Simulation summary

hybrid DFT (HSE06) gives Rb2ZrSe6 (rubidium zirconium selenide) in P3 a computed lowest direct bandgap of 2.34 eV. hybrid DFT (HSE06) gives InZrSe3 (indium zirconium selenide) in P-3m1 a computed lowest direct bandgap of 1.58 eV. hybrid DFT (HSE06) predicts that Tl3Ge2F11 in P-1 has a computed lowest direct bandgap of 5.87 eV. DFT (PBE) gives scheelite-type LaAsO4 a computed lowest direct bandgap of 3.96 eV. DFT (r2SCAN) gives double perovskite Ba2ScTaO6 in Fm-3m a computed lowest direct bandgap of 3.62 eV. Experimentally, it has a band gap of 4.66 eV (powder, diffuse reflectance). hybrid DFT (HSE06) gives LaAsP4 in P-1 a computed lowest direct bandgap of 0.98 eV. hybrid DFT (HSE06) gives CuMoTe2Cl in P-3m1 a computed lowest direct bandgap of 1.34 eV. hybrid DFT (HSE06) gives BaPbO2 in Cc a computed lowest direct bandgap of 2.77 eV.